Computed values

| formula | symmetry | method | volume [Å³ per atom] | observed |
|---|---|---|---|---|
| Zr3Fe2Si3 | Cmcm | r2SCAN | 16.0 | - |
| Ca2MnNbO6 | P-1 | r2SCAN+U | 11.7 | - |
| defect chalcopyrite HgGa2Se4 | - | r2SCAN+rVV10 | 25.5 | - |
| MgNiAl4 | Cmcm | r2SCAN | 16.2 | - |
| sinhalite (MgAlBO4) | - | HSE06 | 8.6 | volume = 8.66 Å³/atom (diffraction) |
| ReTe2Cl4 | I-4 | r2SCAN+rVV10 | 28.4 | - |
| tetragonal ZrOS | - | HSE06+D3 | 13.2 | ZrOS (P213): volume = 15.40 Å³/atom (diffraction) |
| CeNi(BO3)2 | R-3 | r2SCAN+U | 10.6 | - |
| MgGaO(BO3) | Pnma | HSE06 | 9.4 | - |
| Sr16Ni15RuO48 | P1 | r2SCAN+U | 12.2 | - |
| Ag2MgSiTe4 | I-42m | r2SCAN | 31.3 | - |
| BaSi2 | I41/amd | r2SCAN | 25.9 | BaSi2 (P-3m1): volume = 25.20 Å³/atom (diffraction) |